DFT results

| crystal | space group | system | method | remark | net magnetization [μ_B/atom] | experiment |
|---|---|---|---|---|---|---|
| Ca1 Cr1 F6 Li1 | #163 | - | GGA-PBEsol | - | 0.33 | - |
| Bi2 Fe1 La1 O6 | #146 | - | LDA | - | 0.50 | - |
| full-Heusler Co₂FeSi | - | - | LDA | - | 1.20 | saturation moment per atom = 1.492 μB (L2_1 Heusler, 5 K, SQUID magnetometry) |
| Fe4PtNi2 | R-3m | - | AM05 | - | 1.85 | - |
| Ca1 F9 K3 Ni2 | #123 | - | PBE+U | - | 0.00 | - |
| Fe1 Ni1 | #69 | +1% strain applied along the [100] axis | GGA-PBEsol | - | 1.57 | unstrained Fe0.5Ni0.5 (alloy, Fm-3m): saturation moment per atom = 1.65 μB (magnetisation) |
| VTaO4 | Cmmm | -1% biaxial strain in the (100) plane | LDA | - | 0.32 | - |
| Co9 Fe1 Mn1 Pt1 | #156 | - | GGA-PBE | - | 1.73 | - |
| Co1 Fe1 Pt1 | #44 | +2% strain applied along the [010] axis | GGA-PBEsol | - | 1.58 | - |
| Co1 Mo1 | #221 | - | GGA-PBE | - | 0.98 | - |
| Co1 F4 Li1 | #14 | +2% strain applied along the [010] axis | revPBE | - | 0.00 | - |
| Co1 La2 O6 Ti1 | #225 | pressure: 8 GPa | r²SCAN | doubtful: the run may have ended in a false, metastable or unconverged electronic or spin state | 0.30 | - |
| Co2 Fe2 Ni7 Ti1 | #115 | - | LDA | - | 0.86 | - |
| Al2 Eu3 Ir3 La2 | #199 | - | PBE+U | - | 2.14 | - |
| Mn1 Na1 Sb1 | #129 | uniaxially strained by +2% along [110], zero transverse strain | GGA-PBEsol | - | 0.00 | - |
| ilmenite-type MnSnO3 | R-3 | - | PBEsol+U | - | 0.00 | - |
| Ag1 Co1 Cu2 | #123 | pressure: 2.5 GPa | r2SCAN+rVV10 | - | 0.46 | - |
| Ba1 Mn2 O6 Y1 | #12 | - | PBE+U | - | 0.70 | - |
| Co5 Ir1 | #38 | (100)-plane biaxial strain: -1% | GGA-PBE | - | 1.37 | - |
| Mo1 S8 V2 W1 | #187 | (0001)-plane biaxial strain: -3% | PBE+D3(BJ) | - | 0.09 | - |
| Fe3 N4 | #227 | - | GGA-PBEsol | doubtful: a reported test of magnetic order or of stability may not show what is said of it | 0.41 | - |
| HFeO2 | P-1 | at 6 GPa | HSE | - | 0.00 | - |
| Mo1 Nb1 O8 Ti2 | #12 | - | GGA-PBEsol | - | 0.15 | - |
| Al1 Cr4 Cu1 S8 | #216 | (111)-plane biaxial strain: -1% | GGA-PBE | - | 0.86 | - |